DFT results

AlB₃P₄ in P-43m by GGA-PBEsol => theoretical Eg 0.8 eV
CdI2-type magnesium iodide by optB88-vdW => theoretical direct band gap 3.628 eV
rutile iron(II) fluoride, under biaxial strain of +1% in the (001) plane by MACE-MPA-0 (machine-learned potential) => ΔE vs. the undeformed cell 0.853 meV per atom, half-trace of the in-plane stress tensor (compression negative) 1.034 GPa
Sr₂TiNbO₆ in P4/mmm by GGA-PBEsol => density of states N(E) averaged over approximately EF ± 0.2 eV 0.202 states/eV per atom
Rb₂AgInCl₆ double perovskite in Fm-3m by CHGNet 0.3.0+D3(BJ) (machine-learned potential) => volume per atom 28 Å³ per atom
Ge5SiN8 in I-4, +2% biaxial strain in the (001) plane by HSE06@PBE => theoretical Eg 3.5 eV
WSSe in P-3m1 by PET-OMAD-S+D3(BJ) (machine-learned potential) => energy relative to the P-6m2 ordering with 0% unlike pairs -0.509 meV per atom
Y₄O₄SeTe in C2/m by PBE+D3(BJ) => harmonic average of the effective mass of holes over crystal directions 0.427 m_0
NiSn in Pnma, -2.25% strain applied along the [001] axis by GGA-PBEsol => volume per atom 16 Å³ per atom; vs measured: unstrained NiSn (P63/mmc): volume = 18.18 Å³/atom (diffraction)
HfMo2N3 in C2/m, +0.8% uniaxial strain along [010] by PET-OMat-S (machine-learned potential) => ΔE vs. the undeformed cell 0.689 meV per atom, σ_uniaxial (tensile > 0) 2.645 GPa
TiNbO₄ in I-4m2, at a pressure of 2.5 GPa by GGA-PBEsol => lattice parameter along the a axis 3.899 Å, lattice constant c 9.408 Å, D_calc 4.755 g/cm³, average nearest-neighbor distance 1.980 Å, distance from oxygen to the closest atom in its first coordination shell 1.979 Å, maximum distance from O to its first-shell neighbors 2.010 Å
Ca₂ZrSnO₆ in P4/mmm by HSE06@PBE => theoretical Eg 5.4 eV
wurtzite silicon carbide, hexagonal wurtzite as starting point by GGA-PBE => relative energy E_rel (reference: R3m structure) 2.76 meV per atom
LuGe₂ in Cmmm, +2% (100) biaxial strain, out-of-plane dimension fixed by SevenNet-l3i5 (machine-learned potential) (remark: doubtful: it relaxed to a cell whose proportions differ from the given one's by over 8%) => ΔE vs. the undeformed cell 7.498 meV per atom, half-trace of the in-plane stress tensor (compression negative) 2.823 GPa
Sr₂HfPbO₆ in P4/mmm, at a pressure of 6 GPa by HSE => theoretical direct band gap 4.107 eV
PdNiGe in P4/nmm by GGA-PBEsol => volume per atom 13 Å³ per atom
ordered NbMo₀.₅W₀.₅Fe₄ in P3m1 by r²SCAN (remark: doubtful: it includes the strain energy of another functional's geometry) => ΔEf 0.2 eV/atom
C54 titanium disilicide in Fddd by GGA-PBEsol => volume per atom 14 Å³ per atom; vs measured: volume = 14.14 Å³/atom (diffraction)
Pb₃Hg₂Se₅ in C2/m by MACE-MPA-0 (machine-learned potential) (remark: without LO-TO splitting) => highest-frequency Γ mode without LO–TO splitting 134 cm-1
CoPd₃Ni₂ in Amm2, under biaxial strain of +2% in the (001) plane by GGA-PBEsol => density of states N(E) averaged over approximately EF ± 0.2 eV 1.507 states/eV per atom, degree of spin polarisation around EF -78.24 %, largest local spin magnetic moment μ_spin 2.009 μB, ΔE vs. the undeformed cell 9.334 meV per atom, half-trace of the in-plane stress tensor (compression negative) 5.865 GPa
zinc-blende InP in F-43m, +2% uniaxial strain along [111] by r²SCAN+rVV10 => theoretical Eg 1.0 eV; vs measured: unstrained InP (sphalerite, F-43m): band gap = 1.35 eV (at Γ)
Cs2BaPbCl6 in P4/mmm, at 6 GPa by PBE+D3 => theoretical Eg 2.3 eV
HgCdSSe in Pmm2 by GGA-PBEsol => theoretical Eg 0.0 eV
C14 Laves phase NbFe2 in P63/mmc, -4.5% biaxial strain in the (0001) plane, other dimensions held by GGA-PBEsol => density of states N(E) averaged over approximately EF ± 0.4 eV 1.196 states/eV per atom, degree of spin polarisation around EF 4.86 %, largest local spin magnetic moment μ_spin 0.520 μB, ΔE vs. the undeformed cell 112.1 meV per atom, half-trace of the in-plane stress tensor (compression negative) -35.77 GPa